Calculated properties

When CaSbO3 in C2/m is calculated with DFT-PBEsol (remark: without LO-TO splitting), the top zone-centre optical mode is 606 cm-1.
We ran DFT-PBEsol on CoPt3 in Pm-3m (ε = +1.5% along [110], all other strain components zero) (remark: doubtful) and found that its net magnetization is 0.72 μB per atom. Experimentally, unstrained Co0.25Pt0.75 (Pm-3m) has a saturation moment per atom of 0.61 μB.
When Ti4VSe8 in C2/m is calculated with DFT-PBEsol, the E_f is -1.14 eV per atom.
When CrPd6Zn in P4/mmm (collinear up-up-down state) is calculated with BEEF-vdW, the net magnetization is 0.09 μB per atom.
We ran MACE-MPA-0 (machine-learned potential) on YLuN2 in P-3m1 (at 12 gigapascals) and found that its V/N is 13.2 Å³/atom.
When Lu2OS2 in P21/c (at 2.5 GPa) is calculated with DFT-PBEsol, the calculated electronic band gap is 2.52 eV.
When β-GaS in P63/mmc (+1.5% uniaxial strain along [11-20]) is calculated with HSE06+D3, the V/N is 22.2 Å³/atom. Experimentally, unstrained GaS (P63/mmc) has a volume of 21.57 Å³/atom (diffraction).
When SnPb2STe2 in Imm2 is calculated with revM06, the calculated electronic band gap is 1.73 eV.
When Lu2TaNbO8 in P-1 is calculated with MS-PBEl (remark: doubtful: it includes the strain energy of another functional's geometry), the E_f is -3.12 eV per atom.
We ran DFT-PBEsol on PbCu3O4 in Pc and found that its DOS near EF (about ±0.4 eV) is 0.715 states/eV per atom, its spin polarisation near the Fermi level is -13.20 % and its max. atomic spin moment ms is 0.292 Bohr magnetons.
We ran DFT (r2SCAN) on BaSrRhGe in R3m ((0001) biaxial strain, ε = -3%) and found that its strain along the (0001) plane normal is 0.905 %.
We ran mBEEF on BaLa2Nb2O9 in I4/mmm and found that its calculated electronic band gap is 1.99 eV.
When UCuSn in P63/mmc (+2% biaxial strain in the (0001) plane) is calculated with AM05, the calculated electronic band gap is 0.00 eV. Measurements on unstrained UCuSn (CaIn2 type, P63/mmc) find a band gap of 0 eV (a metal, no gap).
When V3Re4Si in Pmmm (on the lattice of V3Mn4Si) is calculated with DFT (r2SCAN), the DOS near EF (about ±0.2 eV) is 0.480 states/eV per atom.
We ran r²SCAN+SOC on Sc2Y2GaAs5 in R-3m (remark: doubtful: it includes the strain energy of another functional's geometry) and found that its E_f is -1.29 eV per atom.
When cubic CaVO3 in Pm-3m is calculated with DFT-PBEsol, the DOS near EF (about ±0.2 eV) is 0.303 states/eV per atom, the spin polarisation near the Fermi level is 9.42 % and the max. atomic spin moment ms is 0.244 Bohr magnetons.
When Ge2TeSe6 in P-31m is calculated with LAK (remark: doubtful: it includes the strain energy of another functional's geometry), the E_f is 0.02 eV per atom.
We ran PET-OMat-S (machine-learned potential) on NiAg5In4 in C2/m ((001) biaxial strain, ε = +1.2%) and found that its ΔE vs. the undeformed cell is 1.484 meV/atom and its direction-averaged in-plane stress σip (positive for tension) is 0.933 GPa.
We ran SevenNet-0 (machine-learned potential) on BaZn2O3 in Immm and found that its lowest Γ-point phonon frequency excluding acoustic modes (imaginary reported as negative) is 84.38 cm-1.
When Al2SnI6 in R3 is calculated with HSE06+D3, the calculated electronic band gap is 2.79 eV.
When YTaN2O in Ima2 is calculated with DFT-PBEsol, the εs is 146.1.
When Ti3Ta2AlC2 in P3m1 (keeping the Zr3Ta2AlC2 lattice) is calculated with hybrid DFT (HSE06), the net magnetization is 0.12 μB per atom.
When Cu2InAlO4 in P2/m (at 4.5 gigapascals) is calculated with DFT-PBEsol (remark: doubtful), the orientationally averaged electronic relative permittivity εr,∞ is 5.535 and the zero-frequency electronic refractive index (directional average) is 2.353.
When Cu2CrSiSe4 in Pmn21 ((100) biaxial strain, ε = +3.6%) is calculated with vdW-DF2, the DOS near EF (about ±0.4 eV) is 0.400 states/eV per atom, the spin polarisation near the Fermi level is 96.50 % and the max. atomic spin moment ms is 3.605 Bohr magnetons.
When CaPdNi in Imma is calculated with SevenNet-0 (machine-learned potential), the bulk modulus is 89 GPa.
We ran DFT-PBEsol on Sr2BiI in Imma and found that its E_f is -1.31 eV per atom.
When C36H30Te6 in P-1 is calculated with r²SCAN+D3(BJ), the E_f is 0.08 eV per atom.
We ran DFT (r2SCAN) on beta-NaFeO2-type MgSiN2 (at 4 gigapascals) and found that its hole effective mass (harmonic mean over directions) is 1.403 mₑ and its median of the energy distribution of optical transitions is 10.05 eV.
When Sc5Sb4S in Immm (uniaxial strain ε = -2.4% along [010]) is calculated with PET-MAD-S 1.6 (machine-learned potential), the V/N is 23.6 Å³/atom.
We ran rVV10 on TiSnTaSe6 in P3m1 and found that its lowest Γ-point phonon frequency excluding acoustic modes (imaginary reported as negative) is 19.27 cm-1.
We ran DFT-PBEsol on Cu5Sn in C2/m and found that its E_f is 0.01 eV per atom.
We ran DFT-PBEsol on La2Ir3RhGe4 in P-4m2 and found that its E_f is -0.85 eV per atom.